Computed values

* 1T-hafnium disulfide (#164), [11-20] axis strained uniaxially by +0.75%: r²SCAN+D3(BJ) energy difference ΔE with respect to the unstrained lattice 0.519 meV atom⁻¹, uniaxial tensile stress (negative in compression) 1.083 GPa
* magnesium metastannate (#62): HSE06 volume per atom 11 A^3/atom
* KSmSe2 (#166), under an applied pressure of 1.5 GPa: CHGNet 0.3.0 (machine-learned potential) (remark: without LO-TO splitting) highest phonon wavenumber at q = 0 (without LO–TO splitting) 145 cm-1
* Au2Cu (#12): HISS volume per atom 16 A^3/atom
* Mg3Hg2Se3Te2 (Cm): PBEsol electron effective mass m* 0.08 m₀
* La2MgZnN (P4/mmm): SevenNet-l3i5 (machine-learned potential) lowest zone-center optical phonon frequency (negative if imaginary) 19.78 cm-1
* PtAu4 (I4/m), +0.75% biaxial strain in the (100) plane: PBEsol calculated band gap Eg 0.0 eV
* W5Ta4 (#12): PBEsol lowest zone-center optical phonon frequency (negative if imaginary) 85.50 cm-1
* CdHg2S2Se (#36): Stillinger-Weber (force field) volume per atom 26 A^3/atom
* 4H-silicon carbide (#186), +1.5% (10-10) biaxial strain: PBEsol volume per atom 11 A^3/atom [measured: unstrained SiC (R3m): volume = 10.33 Å³/atom (diffraction)]
* Ti4WNi3 (#123): PBEsol volume per atom 14 A^3/atom
* BaPdAgGa (#160): MACE-MPA-0 (machine-learned potential) lowest zone-center optical phonon frequency (negative if imaginary) 46.66 cm-1